Calculated properties

A vanadium-for-Sn substitution in Ca6SnO8 (Fm-3m) was studied in the study of a defect in HSE06 (with r2SCAN's lattice and size correction), where its HSE06 donor ionization energy equals 2.68 eV, its HSE06 defect acceptor level above the VBM equals 3.66 eV and its HSE06 energy separation between the deepest defect level and the nearest band edge equals 2.27 eV. Within r²SCAN, PrAsO3 (P21/m) is found to have a r2SCAN-calculated ε_inf of 4.57. Within r²SCAN, a (100)-oriented surface of rock-salt SrTe is found to have a surface energy γ of 0.33 J/m^2. Within r²SCAN, a (10-11)-oriented surface of Nb5W3 (R-3m) is found to have a surface energy γ of 3.04 J/m^2. A (110)-oriented surface of Li16Ta15SbO48 (Cm) was studied in r²SCAN (remark: may be polar), where its surface energy γ equals 1.24 J/m^2. Within r²SCAN, Hf3ZnO (Cmcm) is found to have an elongation ratio of the Wulff shape of 1.03, a flatness of the equilibrium crystal habit of 1.16, a dominant facet family's share of the equilibrium crystal shape (ECS) area of 25 %, an average surface energy of the equilibrium crystal shape of 1.833 J/m^2, a formation energy of a 5-nanometer particle of -0.994 eV per atom and an ECS sphericity of 0.95. Within GGA-PBEsol, Co at an interstitial site (Co_i) in Zr3GaC (Cmcm) is found to have a binding energy of a single interstitial Co atom of -1.66 eV, a volume change on inserting one Co atom of 13.3 Å3 and a change in total magnetic moment of the cell on adding one Co atom of 0.00 μB. Zr2MoN2 (P4/nmm) was studied in r²SCAN, where its bulk modulus K equals 260 GPa. Within HSE06, Cs2TiW3O12 (R-3m) is found to have a calculated E_gap of 3.85 eV. As measured, CsTi0.5W1.5O6 (alloy, Fd-3m) has a band gap of 3.5 eV (diffuse reflectance). Within r2SCAN+rVV10, NaSc(SO4)2 (C2/m) is found to have a shear modulus G of 30 GPa and a Young's modulus of 74 GPa. A (100)-oriented surface of Gd15Cu16SbO48 (Cm) was studied in r²SCAN (remark: may be polar), where its surface energy γ equals 1.27 J/m^2. Within r²SCAN, a (11-20)-oriented surface of FeCo6 (R-3) is found to have a vacuum work function of 4.39 eV. A (111)-oriented surface of CeSn3 (Pm-3m) was studied in RPBE (remark: on (111), O next to Ce, H to Ce and Sn), where its RPBE activation energy for H2O dissociation from the gas phase equals 0.37 eV, its dissociation barrier of adsorbed H2O (RPBE) equals 0.84 eV, its ETS for H2O dissociation in RPBE equals 0.373 eV and its final-state energy EFS for H2O dissociation (adjacent fragments, RPBE) equals -0.31 eV. Within the study of adsorption in HSE06 (starting from r2SCAN's structures), a (010)-oriented surface of wolframite NiWO4 is found to have a CO adsorption energy (HSE06) of -0.40 eV. Within r2SCANh, YBi7Ge6O24 (R3) is found to have a calculated Eg^dir of 5.03 eV, a calculated band gap in the presence of spin-orbit coupling of 4.53 eV, a ρ_calc of 6.84 g/cm³ and a decomposition energy ΔEd (compound minus competing phases) of 18 meV atom⁻¹. Within RPBE, Pt2Si (I4/mmm) is found to have a S adsorption energy (RPBE) of -0.30 eV.